Calculated properties

Within PBE, MnHgTe₂ [No. 47] is found to have a net moment of 0.0 μB/atom.
Within PBE, ZrSi2-type TiGe₂ is found to have a density of 6.522 g/cm³, a mean distance to the nearest neighbour of 2.632 Å, a lattice constant a of 3.694 Å, a lattice constant b of 14.33 Å, a lattice constant c of 3.714 Å and a shortest distance from Ti to another atom of 2.688 Å. When TiGe2 (TiSi2 type, Fddd) is measured, the density is 6.69 g/cm³ (X-ray).
NaCl-type NdS was studied in PBE, where its net moment equals 1.8 μB/atom.
Sn₅Ge₃Si₄ [No. 156] was studied in PBEsol, where its volume equals 26 Å³/atom.
Within LDA, MnS [Fm-3m] (remark: not the ground state) is found to have a volume of 15 Å³/atom. When it is measured, the volume is 17.82 Å³/atom (diffraction).
Al2PAs [P3m1] (+3.6% shear strain between [1-100] and [0001]) was studied in LDA, where its theoretical smallest direct gap equals 1.914 eV.
Within r²SCAN, TiNbAlC [P-3m1] is found to have a lattice constant a of 3.078 Å, a lattice constant c of 13.86 Å, a density of 5.248 g/cm³, a mean distance to the nearest neighbour of 2.329 Å, a shortest distance from Ti to its first shell of neighbours of 2.115 Å and a longest distance from Ti to its first shell of neighbours of 2.115 Å.
Within PBEsol, wurtzite InN [P63mc] (+1% biaxial strain in the (10-10) plane) is found to have a lattice constant c of 5.773 Å, a density of 6.827 g/cm³, a mean distance to the nearest neighbour of 2.162 Å, a shortest distance from N to its first shell of neighbours of 2.162 Å, a longest distance from N to its first shell of neighbours of 2.176 Å and a strain normal to the (10-10) plane of -0.902 %. In the lab, unstrained InN (P63mc) shows a = 3.533, c = 5.692 Å. In the lab, unstrained InN (wurtzite, P63mc) shows a density of 6810 kg/m³, or 6.81 g/cm³ (300 K).
CuSbS₂ [No. 12] was studied in PBEsol+D3(BJ), where its theoretical band gap equals 0.0 eV. In experiments on CuSbS2 (Pnma), the optical gap is 1.4 eV (taken as an indirect edge, at an unstated temperature, by diffuse reflectance, on a powder).
Within GFN1-xTB (tight binding), GeSi₂N₄ [No. 6] (+4.5% shear strain between [010] and [100]) is found to have a hole mass (harmonic mean over directions) of 1.978 m_e, an energy relative to the unstrained cell of 4.656 meV/atom and a shear stress of 2.807 GPa.
Mo₂WS₆ [No. 8] (+1.5% biaxial strain in the (001) plane) was studied in vdW-DF2, where its hole mass (harmonic mean over directions) equals 0.737 m_e.
Within B3LYP, alpha-cristobalite-like CO2 [P41212] is found to have a theoretical band gap of 9.2 eV.